compound; symmetry; system; lab value; method; remark; K0 [GPa]
AgAlZrTe₄; No. 82; -; -; MACE-MPA-0 (machine-learned potential); -; 12
PbBi2S4; R-3m; -; PbBi2S4 (galenobismutite, Pnma): bulk modulus = 51 GPa (single crystal, third-order Birch-Murnaghan fit to 20.9 GPa, X-ray diffraction under pressure); rev-vdW-DF2; -; 38
SrHOBr; C2/m; -; -; SevenNet-l3i5 (machine-learned potential); -; 26
NbNi₄Al; No. 216; -; -; DFT (PBEsol); -; 216
Ir5Ag; P4/mmm; on the lattice of Ir5Cu; -; DFT (PBEsol); -; 416
HfNb₆P₄; No. 187; -; -; MACE-MPA-0 (machine-learned potential); doubtful: the cell is unstable against strain in DFT; 222
CoB; I41/amd; -; -; MACE-MPA-0 (machine-learned potential); -; 266
yttrium monoselenide; No. 225; in the unit cell of YS; YSe (Fm-3m): bulk modulus = 82 GPa (powder, high-pressure energy-dispersive XRD); DFT (r2SCAN); -; 141
Ca3Cr2O7; I4/mmm; -; -; DFT (PBEsol); not the ground state; 172
HgAsP; R3m; -; -; hybrid DFT (HSE06); doubtful: it relaxed to a cell whose proportions differ from the given one's by over 8%; 19
Mn₂Fe₃Co₂Pt; No. 12; -; -; PET-OMat-S (machine-learned potential); -; 152
V2AlO6; C2/m; -; -; SevenNet-l3i5 (machine-learned potential); doubtful: it relaxed to a cell whose proportions differ from the given one's by over 8%; 24
Ti4InC2O; P-6m2; -; -; MACE-MPA-0 (machine-learned potential); -; 159
TiWNi2Si2; P21/m; -; -; PET-OMat-S (machine-learned potential); -; 206
CrMn₂Co; No. 225; -; -; DFT (PBEsol); doubtful; 197
Pt3Ni4; R3; -; -; DFT (PBEsol); -; 247
Ni₅TlP; No. 123; -; -; SevenNet-l3i5 (machine-learned potential); -; 145
Ni2CuAl; P4/mmm; -; -; PET-OMat-S (machine-learned potential); -; 169
Pd3Cu2; R-3m; -; -; SevenNet-l3i5 (machine-learned potential); -; 172
Mg3Y2LuN3O3; C2/m; on the lattice of Mg3LuSc2N3O3; -; DFT (r2SCAN); -; 260
TaPt₆Pb; No. 65; Cmmm ordered phase; -; PET-OMat-S (machine-learned potential); -; 195
Ti₅WRu₄; No. 123; in the unit cell of V₅WRu₄; -; DFT (r2SCAN); -; 308
BaPb₂Te₂Se; No. 71; in the unit cell of SrPb₂Te₂Se; -; DFT (r2SCAN); -; 50
CdZn₆Se₇; No. 160; -; -; PET-OMat-S (machine-learned potential); -; 54